First-principles data

Calculations on NaB3O5 (sodium triborate) [P21/c] with r2SCAN+rVV10 yield a unit-cell edge length a of 8.770 Å, a b of 11.083 Å, a unit-cell edge length c of 12.025 Å and a β of 89.79 deg.
When BiVO4 (phase not stated) is measured, the refractive index is 2.45 (at 670 nm, mean index). Calculations on tetragonal scheelite bismuth orthovanadate [I41/a] with HSEsol (remark: of the electrons alone, at long wavelengths) yield a refractive index of 2.45 and a birefringence magnitude of 0.172.
Calculations on NbCsB2O6 [Pmn21] with HSE06 yield a ΔE_f of -2.6 eV/atom.
Calculations on AgGaTe2 (silver gallium ditelluride) [I-42d] with r2SCANh (remark: without LO-TO splitting) yield a highest-frequency Γ mode without LO–TO splitting of 205 cm-1.
With PBE0, we obtain for rutile-type cobalt difluoride a calculated min. direct gap of 5.87 eV.
Experiment gives Lu2O3 (Ia-3) a bulk modulus of 139 GPa (293 K). Calculations on Lu2O3 (lutetium(III) oxide) [Ia-3] with PBEsol, Reuss's bound at 300 K, on the crystal relaxed again in that yield a bulk modulus B of 155 GPa.
With optB88-vdW, we obtain for cadmoselite (cadmium(II) selenide) (remark: without LO-TO splitting) a highest-frequency Γ mode without LO–TO splitting of 178 cm-1.
Measurements on Ti4Ni2O (phase not stated) find a Young's modulus of 261.9 GPa (reaction phase in brazed joint, nanoindentation). Calculations on Ti4Ni2O [Fd-3m] with optB86b-vdW yield a shear modulus of a randomly oriented polycrystal of 68.1 GPa, a Young's modulus of a randomly oriented polycrystal of 181 GPa, an orientation-averaged Poisson's ratio of 0.331, an elastic stiffness c11 of 270 GPa, an elastic stiffness c12 of 133 GPa and an elastic stiffness c13 of 133 GPa.
Experiment gives MgF2 (P42/mnm) a C33 of 201 GPa (single crystal), a C44 of 56.4 GPa (tetragonal, single crystal, 298 K) and a C66 of 96 GPa (single crystal). With optB88-vdW, we obtain for tetragonal magnesium difluoride an elastic stiffness c33 of 199 GPa, an elastic stiffness c44 of 53.9 GPa and an elastic stiffness c66 of 95.4 GPa.
Calculations on scacchite (MnCl2) [R-3m] with r2SCAN+D3 (remark: D3 may have made this false; in its own antiferromagnetic order) yield a magnetic moment per atom of 0.0 μB/atom.
When CuGaS2 (I-42d) is measured, the bulk modulus is 94 GPa (chalcopyrite). With LDA, we obtain for chalcopyrite CuGaS2 [I-42d] a bulk modulus B of 96 GPa.
With r2SCANh, we obtain for KInTe2O6 [Pnma] (on the r2SCAN structure) a calculated VBM–CBM gap of 4.0 eV.
Experimentally, HfC (Fm-3m) has a formation enthalpy of -230.3 kJ/mol (B1, 298 K). With r2SCANh, we obtain for rock-salt HfC [Fm-3m] a ΔE_f of -1.1 eV/atom.
When BiO(IO3) (Pca21) is measured, the volume is 14.96 Å³/atom (296 K, diffraction). With RPBE, we obtain for BiO(IO3) (bismuthyl iodate) [Pca21] an average volume per atom of 17 Å3/atom.
When RhSi (P213) is measured, the formation enthalpy is -122.17 kJ/mol. Calculations on RhSi (rhodium monosilicide) [P21/c] with HSE06 yield a ΔE_f of -1.0 eV/atom.
Experimentally, LuC2 (I4/mmm) has a formation enthalpy of -117 kJ/mol (298 K). Calculations on CaC2-type lutetium dicarbide with PET-OMat (a learned potential that was trained on PBE), at its own relaxed structure and not DFT's yield a ΔE_f of -0.2 eV/atom.